| crystal | symmetry | system | theory | remark | calculated band gap E_g [eV] | experiment |
|---|---|---|---|---|---|---|
| Al₃As₂Sb | #119 | Imm2 order | PBE0@PBE | - | 2.38 | - |
| GaS | - | sheet | LDA | - | 2.50 | - |
| TaNbCN | #8 | -3.6% uniaxial strain along [010] | PBEsol | - | 0.00 | - |
| WMoN₂ | #194 | +3% biaxial strain in the (0001) plane, other dimensions held | r2SCAN | - | 0.00 | - |
| YScInN₃ | #156 | - | HSE06 | - | 2.24 | - |
| InGaSTe | Pmn21 | +1.5% uniaxial strain along [100] | HSE06@PBE | doubtful | 1.16 | - |
| CaNi₄PbSi₂ | #187 | - | PBE | - | 0.00 | - |
| TaNb₃N₄ | #25 | - | HSE06 | - | 0.90 | - |
| LaIrIn₅ | #123 | +0.8% biaxial strain in the (001) plane | PBE | - | 0.00 | - |
| Cu2Al2HfSnO8 | Imm2 | - | r2SCAN | - | 0.00 | - |
| half-Heusler TiPtSn | F-43m | - | PBE0 | - | 2.00 | - |
| LaScO₃ | #140 | at 2.5 GPa | PBEsol | - | 3.22 | LaScO3 (Pnma) at ambient pressure: band gap = 6.0 eV (onset of optical conductivity) |
| Ag₃Cd | #194 | +1.5% uniaxial strain along [0001], other dimensions held | PBE | - | 0.00 | - |
| orthorhombic LuCrO₃ | - | at 3 GPa | PBEsol | not the ground state | 1.04 | - |
| CuInSTe | I212121 | - | PBE+D3(BJ) | - | 0.00 | - |
| phenacite-type Ge₃N₄ | - | +3% biaxial strain in the (0001) plane, other dimensions held | HSE06@PBE | - | 2.38 | - |